Compound & Space group & Case & Functional & Remark & Result & measured \\
\hline
CoPt & - & slab model of the (001) surface, ~9 Å thick ({311} of the parent cubic lattice) & DFT-PBEsol & - & net magnetic moment 1.2 μB/atom & - \\
SnGeSSe & Pmc2$_1$ & nanosheet, 2L & GLLB-SC & - & mean electron effective mass 0.50 m_e & - \\
MgCdS$_2$ & R-3m & point defect V$_{\mathrm{S}}^{0}$, 28-atom supercell, elemental reference states & DFT-PBE & - & formation energy 2.3 eV & - \\
OsRuAl$_4$(110) surface & C2/m & d$_{slab}$ = 5.9 Å & DFT-PBE & doubtful: it includes the strain energy of another functional's geometry & surface energy 2.3 J/m2 & - \\
InGa2As3 & Cm & - & GFN1-xTB (tight binding) & - & volume 24 Å³/atom & - \\
tetragonal InGaAl2N4 & I-4, #82 & neutral vacant aluminum site (VAl) (site 1 of 2), 32-atom supercell, elemental reference states & DFT-PBE & - & formation energy 8.9 eV & - \\
ZrN(10-10) surface & P6$_3$/mmc & d$_{slab}$ = 5.5 Å & DFT (LDA) & - & density of states within about 0.2 eV of the Fermi level 0.470 states/eV per atom & - \\
Cs$_2$InBiBr$_4$Cl$_2$ & I4/mmm & - & DFT-HSE06 & doubtful: it includes the strain energy of another functional's geometry & energy of mixing from Cs2InBiCl6 and Cs2InBiBr6 in the Fm-3m structure 1.259 meV/atom & - \\
CaF2 & Fm-3m & (111) surface, 15.6 Å film & DFT-HSE06 & - & theoretical smallest direct gap 8.802 eV & bulk CaF2 (Fm-3m): smallest direct gap 12.1 eV (far-UV reflectance) \\
TiRuO$_4$(100) surface & Cmmm & d$_{slab}$ = 6.4 Å & SevenNet-l3i5 (machine-learned potential) & - & surface energy 0.8 J/m2 & - \\
Ru$_4$Rh & P6$_3$/mmc & point defect Pt$_{\mathrm{Rh}}$, Pt doping level: 16.7% & DFT-PBE & - & lattice constant a 2.723 Å; lattice constant c 21.59 Å; mean distance from the doped site to its 12 nearest neighbours 2.723 Å; change in volume per atom 0.305 % & - \\
ZnGeAsP & I2$_1$2$_1$2$_1$ & - & PET-OMat-S (machine-learned potential) & - & volume 22 Å³/atom & - \\
Pb$_4$Te$_3$Se & Pm-3m & - & DFT-PBE & - & density 7.835 g/cm³; mean distance to the nearest neighbour 3.246 Å; lattice constant a 6.491 Å; mean distance from Te to its 6 nearest neighbours 3.246 Å; mean distance from Se to its 6 nearest neighbours 3.246 Å & - \\
ZrSnO4 & P21/c & - & rigid-ion Morse (force field) & - & shear modulus (Hill average) 137.7 GPa; Young's modulus (Hill average) 350.2 GPa; Poisson's ratio (Hill average) 0.271; longitudinal speed of sound in a polycrystal 8.115 km/s; transverse speed of sound in a polycrystal 4.545 km/s; elastic Debye temperature 669.8 K & - \\
SnGe$_2$C$_3$(010) surface & Imm2 & 15.0 Å layer with hydrogen surface passivation & MACE-MPA-0 (machine-learned potential) & - & surface energy relative to the bulk and H2 molecules -0.645 J/m² & - \\
Ga$_5$Al$_3$N$_8$ & P3m1 & point defect Si$_{\mathrm{Ga}}$ (site 2 of 5), 1 in every 15 substituted & r²SCAN+D3(BJ)-ATM & - & substitution energy 0.8 eV & - \\